DFT results

r²SCAN run on Fe2Se3O12 in P2_1/c (remark: not the ground state) finished: unit-cell parameter a = 8.579 Å, b = 8.933 Å, c-axis lattice parameter = 14.61 Å, theoretical density = 3.900 g cm⁻³, average nearest-neighbor distance ⟨d_NN⟩ = 1.679 Å, lattice angle β of the conventional cell = 124.7 °; vs measured: a = 8.53, b = 8.888 Å (single crystal, single-crystal X-ray diffraction, on the paper's own axes)
r²SCAN run on Sc-Pb compound Sc5Pb3 in P6_3/mcm finished: unit-cell parameter a = 8.517 Å, c-axis lattice parameter = 6.193 Å, theoretical density = 7.224 g cm⁻³, average nearest-neighbor distance ⟨d_NN⟩ = 2.949 Å; vs measured: a = 8.467, c = 6.158 Å (diffraction)